Calculations on alumotantite (aluminum orthotantalate) with HSE06 yield a calculated min. direct gap of 4.956 eV.

With PBE, we obtain for lanthanum orthochromite (space group Pm-3m) (remark: not the ground state) a magnetic moment of 0.60 μB/atom.

With vdW-DF, we obtain for Co2 Cr1 Sb2 Ti1 (space group R3m) (+0.5% uniaxial strain along [11-20]) a magnetic moment of 0.33 μB/atom.

With PBE, we obtain for CaPbHf2O6 (space group P4/mmm) a B<sub>0</sub> of 161 GPa.

Calculations on calcium trisulfide (space group Pmm2) (at 0.5 GPa) with optB86b-vdW yield a calculated E<sub>g</sub> of 0.00 eV.

With PBE, we obtain for Pd1 Pt1 Ti6 (space group P4/mmm) a ρ of 7.554 g/cm3, a mean nearest-neighbour distance of 2.751 Å, a unit-cell edge length a of 4.455 Å, a cell parameter along the c axis of 6.521 Å and a Ti-site bond length averaged over the 14 nearest neighbours of 2.943 Å.

Calculations on B2 La1 Ni1 (space group P4<sub>1</sub>) with PBE yield a magnetic moment of 0.00 μB/atom.

With WC+SOC, we obtain for elemental potassium (space group Im-3m) a density of electronic states g(E) within roughly 0.2 eV on either side of the Fermi level of 0.751 states/eV per atom and an average Fermi velocity of 8.127 10⁵ m/s.

With LDA, we obtain for Mg1 O2 Zn1 (space group P-3m1) (-2.4% uniaxial strain along [11-20]) an electron effective mass m* of 0.30 m_e.

Calculations on hcp metallic silver (+0.5% uniaxial strain along [0001]) with SCC-DFTB (tight binding) yield a lowest optical-branch frequency at the BZ center (negative for an imaginary mode) of 39.27 cm^-1.

Calculations on Mn1 Os1 Ti2 (space group Fm-3m) (at 1.5 GPa) with SevenNet-0 (machine-learned potential) yield a lowest optical-branch frequency at the BZ center (negative for an imaginary mode) of 107.2 cm^-1.

Calculations on Ag1 Br4 Cu3 (space group P-43m) with LDA yield a reciprocal of the direction-averaged inverse hole effective mass of 0.493 m_e.

With PW91, we obtain for TiSiC2 (space group R3m) a calculated E<sub>g</sub> of 1.29 eV.

Calculations on cesium triiodogermanate (space group Pnma) with r2SCAN yield a ΔE<sub>f</sub> of -1.06 eV atom⁻¹.

Calculations on Cu1 Mg2 (space group P6<sub>2</sub>22) (-1% uniaxial strain along [1-100]) with r2SCAN yield an atomic volume of 17.6 Å3/atom. As measured, unstrained Cu1 Mg2 (Fddd) has a volume of 18.22 Å³/atom (diffraction).

Calculations on an atomically thin sheet of Bi1 Ge1 Sb1 Te4 (+1% uniaxial strain in its plane, at right angles to a shortest lattice vector) with PET-OMat-S (machine-learned potential) yield a strain energy E<sub>s</sub> of 0.421 meV per atom and a uniaxial membrane stress (negative in compression) of 0.555 N/m.

Calculations on Ga2 In2 P1 Sb3 (space group Amm2) (+1.6% biaxial strain in the (001) plane) with PBEsol yield a maximum distance from In to its first-shell neighbors of 2.837 Å and a (001) out-of-plane strain of -1.706 %.

Calculations on Hf1 Nb2 O10 Zr2 (space group R-3m) with r2SCAN+rVV10 yield a calculated E<sub>g</sub> of 0.00 eV.

Calculations on Al2 As1 P1 (space group R3m) (-1.2% biaxial strain in the (11-20) plane) with PBEsol yield a unit-cell edge length a of 3.914 Å, a cell parameter along the c axis of 19.08 Å, a ρ of 3.114 g/cm3, a mean nearest-neighbour distance of 2.375 Å, a shortest As–X distance (X in the first shell) of 2.416 Å and a maximum distance from As to its first-shell neighbors of 2.437 Å.

With LDA, we obtain for Al2 S1 Se1 (space group P3m1) (+1.6% biaxial strain in the (0001) plane) a strain energy E<sub>s</sub> of 4.054 meV per atom and an average in-plane stress (tensile positive) of 1.936 GPa.

Calculations on CaSeS (space group Cc) with LDA (remark: doubtful) yield a reciprocal of the direction-averaged inverse hole effective mass of 0.966 m_e.

With PBE, we obtain for rock salt calcium monotelluride (space group Fm-3m) (remark: without LO-TO splitting) an ω<sub>max</sub>(Γ) of 150 cm^-1.

Calculations on rock salt stannous sulfide with PBEsol yield an atomic volume of 23.6 Å3/atom. In experiments on it, the volume is 24.39 Å³/atom (diffraction).

Calculations on potassium tetrafluoroargentate(II) (space group Cmmm) with PBEsol (remark: doubtful: it relaxed to a cell whose proportions differ from the given one's by over 8%) yield a density of electronic states g(E) within roughly 0.2 eV on either side of the Fermi level of 0.894 states/eV per atom.

Calculations on TlCrSe2O8 (space group C2/m) with PBE+U yield a ΔE<sub>f</sub> of -1.42 eV atom⁻¹.

With LDA, we obtain for Al3 Ga5 N8 (space group Pmm2) an electron effective mass m* of 0.27 m_e.

With PBE, we obtain for Ag2 As2 S3 Te3 (space group Cm) (+0.5% biaxial strain in the (001) plane) a density of electronic states g(E) within roughly 0.2 eV on either side of the Fermi level of 0.352 states/eV per atom, a strain energy E<sub>s</sub> of 0.015 meV per atom and an average in-plane stress (tensile positive) of 0.124 GPa.

With HSEsol, we obtain for WMo3Se4Te4 (space group Pm) a calculated min. direct gap of 1.394 eV.

Calculations on SnSrTi2O6 (space group Fm-3m) with MACE-MPA-0+D3(BJ) (machine-learned potential) yield a B<sub>0</sub> of 193 GPa.

With LAK, we obtain for Ag2 O6 Sn1 W1 (space group R-3) an atomic volume of 12.3 Å3/atom.

Calculations on Pt2 S1 Se7 Ta2 (space group Pm) (+0.75% biaxial strain in the (001) plane) with PBE+D3(BJ) yield a maximum distance from Pt to its first-shell neighbors of 3.052 Å and a (001) out-of-plane strain of -0.784 %.

With LDA, we obtain for an atomically thin sheet of Nb1 Pd1 Se6 Ta1 (+4.8% biaxial strain in its plane) (remark: doubtful) a strain energy E<sub>s</sub> of 42.12 meV per atom.